First-principles data

## AlRuBiLaO6 (space group #146), under 6 GPa pressure
r²SCAN results
lattice constant a: 5.542 Å
lattice constant c: 12.79 Å
density: 8.379 g/cm³
mean distance to the nearest neighbour: 2.001 Å
change in volume: -3.058 %

## Ba2Au2Sn (space group C2/m)
r²SCAN results
lattice constant a: 8.137 Å
lattice constant c: 4.857 Å
density: 8.574 g/cm³
mean distance to the nearest neighbour: 3.111 Å
mean distance from Ba to its 15 nearest neighbours: 3.746 Å

## Cs2KCo3Se6 (space group C2/m), -2.4% biaxial strain in the (100) plane
HSE results
lattice constant a: 6.507 Å
lattice constant b: 10.86 Å
lattice constant c: 7.801 Å
density: 5.939 g/cm³
mean distance to the nearest neighbour: 2.639 Å
shortest distance from Se to its first shell of neighbours: 2.412 Å

## BaMg2Ag3 (space group P6/mmm)
r²SCAN results
lattice constant a: 6.143 Å
lattice constant c: 4.405 Å
density: 5.876 g/cm³
mean distance to the nearest neighbour: 2.948 Å
mean distance from Ba to its 18 nearest neighbours: 3.702 Å

## Bi2Cs2O5 (space group #1), -2.25% axial strain in the [100] direction
GGA-PBEsol results
lattice constant a: 5.758 Å
lattice constant b: 6.713 Å
lattice constant c: 6.968 Å
density: 6.066 g/cm³
mean distance to the nearest neighbour: 2.274 Å
shortest distance from Cs to its first shell of neighbours: 2.879 Å

## AgIrRu2 (space group #47)
r²SCAN results
lattice constant a: 2.694 Å
lattice constant b: 3.874 Å
lattice constant c: 5.597 Å
density: 14.28 g/cm³
mean distance to the nearest neighbour: 2.618 Å

## Sr3OS2 (space group #164)
HSE results
lattice constant a: 4.044 Å
lattice constant c: 10.03 Å
density: 4.010 g/cm³
mean distance to the nearest neighbour: 2.837 Å
mean distance from Sr to its 6 nearest neighbours: 2.876 Å

## SnGe5Se5Te (space group #156), under 1.5 GPa pressure
HSE results
lattice constant a: 3.992 Å
lattice constant c: 20.64 Å
density: 5.854 g/cm³
mean distance to the nearest neighbour: 2.700 Å
shortest distance from Se to its first shell of neighbours: 2.654 Å
longest distance from Se to its first shell of neighbours: 3.034 Å

## ZnCu2Sr2 (space group #71)
r²SCAN results
lattice constant a: 4.242 Å
lattice constant b: 6.116 Å
lattice constant c: 9.543 Å
density: 4.932 g/cm³
mean distance to the nearest neighbour: 2.775 Å

## BiScO3 (space group #9)
GGA-PBEsol results
lattice constant a: 9.827 Å
lattice constant b: 5.782 Å
lattice constant c: 10.01 Å
density: 7.439 g/cm³
mean distance to the nearest neighbour: 2.103 Å
β of the conventional cell: 108.5 °

## ordered InP0.4As0.4Sb0.2 (space group #160)
r²SCAN results
lattice constant a: 4.323 Å
lattice constant c: 53.10 Å
density: 5.260 g/cm³
mean distance to the nearest neighbour: 2.615 Å

## ordered Cd0.25Zn0.75Se0.5Te0.5 (space group #160), +0.75% axial strain in the [11-20] direction
HSE results
lattice constant a: 4.252 Å
lattice constant c: 42.06 Å
density: 5.431 g/cm³
mean distance to the nearest neighbour: 2.565 Å
shortest distance from Te to its first shell of neighbours: 2.632 Å
longest distance from Te to its first shell of neighbours: 2.756 Å

## BiBa2SbO6 (space group #148), (0001)-plane biaxial strain: -1%
r²SCAN results
lattice constant a: 6.019 Å
lattice constant c: 14.88 Å
density: 7.484 g/cm³
mean distance to the nearest neighbour: 2.177 Å
strain normal to the (0001) plane: 1.008 %
experiment: unstrained BiBa2SbO6 (R-3): a = 6.057, c = 14.781 Å (diffraction)

## MgSnSe2 (space group #186), +1.6% axial strain in the [1-100] direction
r2SCAN+rVV10 results
lattice constant a: 4.156 Å
lattice constant c: 15.31 Å
density: 4.420 g/cm³
mean distance to the nearest neighbour: 2.632 Å
shortest distance from Mg to its first shell of neighbours: 2.541 Å
longest distance from Mg to its first shell of neighbours: 2.640 Å

## SiBr4 (tetrabromosilane) (space group #121), under 1 GPa pressure
HSE06+D3 results
lattice constant a: 5.590 Å
lattice constant c: 10.35 Å
density: 3.569 g/cm³
mean distance to the nearest neighbour: 2.185 Å
shortest distance from Br to its first shell of neighbours: 2.185 Å
longest distance from Br to its first shell of neighbours: 2.185 Å
experiment: SiBr4 (cubic, Pa-3) at ambient pressure: density 3.292 g/cm³ (194 K)

## H (hydrogen) (space group #139), under 2 GPa pressure
HSE06+D3 results
remark: doubtful: two programs disagree under rVV10
lattice constant a: 2.816 Å
lattice constant c: 3.800 Å
mean distance to the nearest neighbour: 0.742 Å
shortest distance from H to its first shell of neighbours: 0.742 Å
longest distance from H to its first shell of neighbours: 0.742 Å
change in volume: -28.60 %

## DyVO4 (space group I41/amd)
GGA-PBEsol results
lattice constant a: 7.121 Å
lattice constant c: 6.229 Å
density: 5.835 g/cm³
mean distance to the nearest neighbour: 1.806 Å
experiment: a = 7.145, c = 6.31 Å (zircon type)

## ordered InGa0.5Al0.5Sb0.5As2.5 (space group #8)
r²SCAN results
lattice constant a: 21.13 Å
lattice constant b: 4.180 Å
lattice constant c: 6.174 Å
density: 5.099 g/cm³
mean distance to the nearest neighbour: 2.515 Å
β of the conventional cell: 100.7 °

## chalcopyrite copper indium disulfide (space group #122)
r²SCAN results
lattice constant a: 5.521 Å
lattice constant c: 11.13 Å
density: 4.747 g/cm³
mean distance to the nearest neighbour: 2.356 Å
shortest distance from Cu to its first shell of neighbours: 2.311 Å
longest distance from Cu to its first shell of neighbours: 2.311 Å
experiment: a = 5.523, c = 11.12 Å, density 4.75 g/cm³ (chalcopyrite)

## ZrLu2N3 (space group #164)
r²SCAN results
lattice constant a: 3.299 Å
lattice constant c: 8.120 Å
density: 10.48 g/cm³
mean distance to the nearest neighbour: 2.322 Å
mean distance from Zr to its 6 nearest neighbours: 2.303 Å

## In2ScLuN4 (space group #139), under 8 GPa pressure
HSE results
lattice constant a: 4.582 Å
lattice constant c: 9.170 Å
density: 8.722 g/cm³
mean distance to the nearest neighbour: 2.268 Å
mean distance from the Lu site to its 6 nearest neighbours: 2.312 Å

## SiSe2 (silicon(IV) selenide) (space group #72), under 6 GPa pressure
HSE06+D3 results
lattice constant a: 5.551 Å
lattice constant b: 8.563 Å
lattice constant c: 5.666 Å
density: 4.588 g/cm³
mean distance to the nearest neighbour: 2.252 Å
shortest distance from Se to its first shell of neighbours: 2.252 Å
experiment: SiSe2 (Ibam): a = 5.998 Å (structure determination, on the paper's own axes); SiSe2 (Ibam) at ambient pressure: density 3.65 g/cm³

## MnCr2Ta (space group #216), (111)-plane biaxial strain: -1.2%
r²SCAN results
lattice constant a: 5.865 Å
density: 11.19 g/cm³
mean distance to the nearest neighbour: 2.523 Å
shortest distance from Cr to its first shell of neighbours: 2.520 Å
longest distance from Cr to its first shell of neighbours: 2.599 Å
strain normal to the (111) plane: 1.338 %

## HfNiP (space group P-6m2), +2.4% biaxial strain in the (0001) plane
r²SCAN results
lattice constant a: 3.811 Å
lattice constant c: 3.505 Å
density: 10.10 g/cm³
mean distance to the nearest neighbour: 2.405 Å
shortest distance from P to its first shell of neighbours: 2.200 Å
longest distance from P to its first shell of neighbours: 2.200 Å